tetragonal CHf2N4Ti3 (I4mm) was studied in r²SCAN, where its volume equals 11 Å³ per atom.
rock-salt tin(II) telluride (+1% uniaxial strain along [111]) was studied in PET-OMat-S (machine-learned potential), where its volume equals 33 Å³ per atom. In experiments on unstrained SnTe (Fm-3m), the volume is 31.55 Å³/atom (diffraction).
Within SCAN+rVV10, rhombohedral B13C2 (R-3m) is found to have a volume of 7 Å³ per atom.
orthorhombic MgSSe2Zn2 (Imm2) was studied in r²SCAN, where its volume equals 23 Å³ per atom.
Within SevenNet-l3i5 (machine-learned potential), monoclinic K2RbS6Yb3 (C2/m) is found to have a volume of 28 Å³ per atom.
Sn3PtNi12 (P4/mmm) was studied in PBEsol, where its volume equals 12 Å³ per atom.
tetragonal Cu2S4SiSr (I-42m) was studied in r²SCAN, where its volume equals 20 Å³ per atom.
Within r²SCAN, orthorhombic Ge6NiY2 (Amm2) is found to have a volume of 19 Å³ per atom.
Within PET-OMat-S (machine-learned potential), tetragonal Cu2Ge12LaSr (I4/mmm) is found to have a volume of 21 Å³ per atom.
Within MACE-MPA-0 (machine-learned potential), cubic Ba2IrPtSe6 (Fm-3m) is found to have a volume of 26 Å³ per atom.
Within r²SCAN, tetragonal Au4Ni4Zr (I4/mmm) is found to have a volume of 15 Å³ per atom.
Within HSE06, orthorhombic HgMg2Te4Zn (Aem2) is found to have a volume of 33 Å³ per atom.
In4BAs3Sb2 (Cm) was studied in PET-MAD-S 1.6 (machine-learned potential), where its volume equals 27 Å³ per atom.
Within rev-vdW-DF2, trigonal CrMo2O8 (P-3m1) is found to have a volume of 15 Å³ per atom.
Within PET-MAD-S 1.6 (machine-learned potential), cubic F3HLi4 (Pm-3m) is found to have a volume of 8 Å³ per atom.
triclinic CaGeSe4SnSr (P1) was studied in r2SCAN+rVV10, where its volume equals 28 Å³ per atom.
Within BLYP, tetragonal BrCdCl2Rb (P4/mmm) is found to have a volume of 33 Å³ per atom.
Within SevenNet-l3i5 (machine-learned potential), rhombohedral AuCl6Cu (R-3) is found to have a volume of 24 Å³ per atom.
In5Ga3Te8 (Pm) (+0.5% biaxial strain in the (001) plane) was studied in LDA, where its volume equals 28 Å³ per atom.
Within r²SCAN, Hg2SeTe (I-42m) is found to have a volume of 32 Å³ per atom.
PtNi8 (I4/mmm) was studied in r²SCAN, where its volume equals 11 Å³ per atom.
Within SevenNet-l3i5+D3(BJ) (machine-learned potential), triclinic C8H5BrN4 (P-1) (at 3 GPa) is found to have a volume of 9 Å³ per atom.
orthorhombic Cu3La2PtY2 (Pmm2) (Pmm2 order with 25% unlike pairs) was studied in r²SCAN, where its volume equals 23 Å³ per atom.
monoclinic Mo2Te6W (C2/m) was studied in rVV10, where its volume equals 27 Å³ per atom.
monoclinic ordered TiS1.25Te0.75 (Pm) was studied in rev-vdW-DF2, where its volume equals 22 Å³ per atom.
MgAgAlSe3 (Cm) was studied in mBEEF, where its volume equals 25 Å³ per atom.
triclinic AgAu2CsSe2 (P-1) was studied in SevenNet-l3i5 (machine-learned potential), where its volume equals 35 Å³ per atom.
Within PBEsol, K2CuAgHf2Se6 (Amm2) is found to have a volume of 24 Å³ per atom.
tetragonal GeTa8 (I4/mmm) was studied in r2SCAN+rVV10, where its volume equals 18 Å³ per atom.
monoclinic MnO4TiV (Cm) was studied in MACE-MPA-0 (machine-learned potential), where its volume equals 11 Å³ per atom.
Within MEAM (force field), orthorhombic Co7Fe (Pmmm) is found to have a volume of 11 Å³ per atom.
V2NiRu7Si6 (Fmm2) was studied in r²SCAN, where its volume equals 12 Å³ per atom.